First-principles data

Cu₂NiSn [No. 11] was studied in r2SCAN, where its calculated electronic band gap equals 0.00 eV. wurtzite BeO [P63mc] was studied in WC, where its calculated electronic band gap equals 7.28 eV. As measured, it has a band gap of 10.6 eV (wurtzite). zinc-blende gallium mononitride was studied in HSE06@PBE, where its calculated electronic band gap equals 2.75 eV. Experiment gives it a band gap of 3.28 eV (zincblende). The (100) surface plane of CdSn₂O₃ [No. 12] (4.6 Å film) was studied in PBE0@PBE, where its calculated electronic band gap equals 2.44 eV. Within revPBE, the (010) surface plane of MgCdZn₂O₄ [No. 38] (12.0 Å film) is found to have a calculated electronic band gap of 0.00 eV. K₃NaIn₄Te₈ [No. 89] was studied in r2SCAN, where its calculated electronic band gap equals 1.25 eV. Within rev-vdW-DF2, an atomically thin sheet of vanadium(IV) selenide (VSe₂) [No. 164] (2 layers) is found to have a calculated electronic band gap of 0.00 eV. Mo₃Se₂S₄ [No. 1] was studied in PBE+D2, where its calculated electronic band gap equals 0.75 eV.